Computed values

Q: What does PBEsol give for TaMoC2 [P-3m1]?
A: The Debye temperature (elastic) is 630.2 K.

Q: What does PBEsol give for WMoCSi [Pmm2, orthorhombic] (remark: without LO-TO splitting)?
A: The top zone-centre optical mode is 570 cm-1.

Task: estimate the r2SCAN result for TiVC₂ [P4/mmm, tetragonal].
Answer: stiffness matrix element C13 130.0 GPa, stiffness matrix element C33 620.7 GPa, stiffness matrix element C44 208.7 GPa, direction-averaged ωp 5.160 eV, basal-plane Drude plasma energy ħω_p 4.819 eV and ħω_p,c 5.781 eV

Task: estimate the GFN1-xTB (tight binding) result for BN [P-6m2] (+3% biaxial strain in the (0001) plane, other dimensions held).
Answer: strain energy per atom 51.23 meV/atom and mean biaxial stress (tension positive) 27.44 GPa

Task: estimate the WC result for wurtzite GaSb [P63mc].
Answer: calculated electronic band gap 0.00 eV
Experiment gives GaSb (P63mc) a band gap of 0.84 eV (nanostructure, monochromated valence EELS onset).

Task: estimate the PBEsol result for ζ′-Au₅Sn (+2.4% [0001] uniaxial strain).
Answer: lattice parameter a 5.028 Å, unit-cell parameter c 14.82 Å, theoretical density 16.95 g/cm³, average nearest-neighbor distance 2.883 Å, distance from tin to the closest atom in its first coordination shell 2.904 Å and longest Sn bond length in the first coordination shell 2.991 Å
When unstrained Au5Sn (ζ', hcp, R32) is measured, the density is 17.08 g/cm³. When unstrained Au5Sn (R32) is measured, a = 5.092, c = 14.333 Å (diffraction).

Task: estimate the RPBE result for epsilon-hafnium dihydride (biaxially strained by +1.6% in the (001) plane).
Answer: cell volume per atom 9.0 Å^3/atom
Measurements on unstrained HfH2 (I4/mmm) find a volume of 8.79 Å³/atom (diffraction).

Task: estimate the PBE result for AlCu [P3m1, trigonal] (remark: doubtful).
Answer: ⟨vF⟩ 7.376 10⁵ m/s